Calculated properties

In the lab, undoped CaO (Fm-3m) shows a band gap of 7.0 eV.
Q: What does HSE06@PBE give for a V_O (q = 0) center in tetragonal calcium oxide (I4/mmm, No. 139) (biaxial ε_∥ = +3% on (001), 32 atoms/cell)?
A: The calculated widest gap near the Fermi level is 3.465 eV and the calculated gap between filled and empty levels is 1.670 eV.

Task: estimate the LDA result for a Si_Al center in tetragonal ordered Al0.5Ga0.5As (I-4m2, No. 119) (substituted fraction x = 1/8).
Answer: calculated widest gap near the Fermi level 0.357 eV and calculated gap between filled and empty levels 0.000 eV

Experimentally, Si (diamond structure, Fd-3m) has a band gap of 1.12 eV.
Task: estimate the HSE06 result for triclinic silicon (P-1, No. 2).
Answer: calculated widest gap near the Fermi level 0.819 eV and calculated gap between filled and empty levels 0.819 eV

Experiment gives In0.5Al0.5P (zincblende random alloy, F-43m) a smallest direct gap of 2.6 eV (film, low-temperature optical absorption).
Q: What does HSEsol give for trigonal ordered In0.5Al0.5P (P3m1, No. 156)?
A: The calculated widest gap near the Fermi level is 2.119 eV and the calculated gap between filled and empty levels is 2.119 eV.

In the lab, undoped Sr3Ti2O7 (layered perovskite, I4/mmm) shows a band gap of 3.2 eV.
Q: What does PBE give for a V_O (q = 0) center (site 3 of 3) in n = 2 Ruddlesden–Popper Sr3Ti2O7 (48-atom supercell) (remark: doubtful: the moment doesn't fit the electron count, so bands are partly filled on this k-mesh)?
A: The calculated widest gap near the Fermi level is 2.212 eV and the calculated gap between filled and empty levels is 0.000 eV.

Q: What does PBE give for a Na_i (q = 0) center in orthorhombic sodium selenate (Fddd, No. 70) (28-atom supercell)?
A: The calculated widest gap near the Fermi level is 1.440 eV and the calculated gap between filled and empty levels is 0.519 eV.

Task: estimate the r²SCAN+D4 result for Bi substituting for Te (site 2 of 4) in MgCd4STe4 (Cm) (1 in 20).
Answer: calculated widest gap near the Fermi level 1.036 eV and calculated gap between filled and empty levels 0.000 eV

Q: What does HSEsol give for a V_In (q = 0) center (site 3 of 3) in tetragonal Ga1 In5 P6 (P-4m2, No. 115) (24-atom supercell) (remark: doubtful)?
A: The calculated widest gap near the Fermi level is 1.111 eV, the net spin moment of the cell is 0.252 μB and the largest spin moment on one atom is 0.029 μB.

Task: estimate the PBE+D4 result for orthorhombic sodium cuprate(III) (Cmcm, No. 63).
Answer: calculated widest gap near the Fermi level 0.641 eV and calculated gap between filled and empty levels 0.641 eV

Task: estimate the r2SCAN result for a Ge_Al center in trigonal Al3 Ga1 In2 N6 (P31m, No. 157) (substituted fraction x = 1/9).
Answer: calculated widest gap near the Fermi level 1.583 eV and calculated gap between filled and empty levels 0.000 eV

Task: estimate the HSE06@PBE result for hexagonal ordered W0.75Mo0.25Se2 (P-6m2, No. 187).
Answer: calculated widest gap near the Fermi level 1.382 eV and calculated gap between filled and empty levels 1.382 eV

Task: estimate the LDA result for a sheet of CdCl2.
Answer: calculated widest gap near the Fermi level 3.881 eV and calculated gap between filled and empty levels 3.881 eV

In experiments on LiIO3 (P63), the band gap is 4.37 eV (298 K).
Task: estimate the HSE06@PBE result for hexagonal lithium iodate (P6_3, No. 173).
Answer: calculated widest gap near the Fermi level 4.981 eV and calculated gap between filled and empty levels 4.981 eV

As measured, Mg0.5Zn0.5O (alloy) has a band gap of 4.5 eV (film).
Q: What does optB88-vdW give for a neutral Mg vacancy in MgZnO2 (I41/amd) (32-atom cell) (remark: doubtful: the moment doesn't fit the electron count, so bands are partly filled on this k-mesh)?
A: The calculated widest gap near the Fermi level is 2.321 eV and the calculated gap between filled and empty levels is 0.000 eV.

Q: What does r2SCAN give for monoclinic ordered Si0.5Ge2.5N4 (Pm, No. 6)?
A: The calculated widest gap near the Fermi level is 3.015 eV and the calculated gap between filled and empty levels is 3.015 eV.

Q: What does PBE0 give for a N_O center (site 1 of 3) in monoclinic ordered Ge0.25Si0.75O2 (C2/m, No. 12) (substituted fraction x = 1/24) (remark: doubtful)?
A: The calculated widest gap near the Fermi level is 3.657 eV.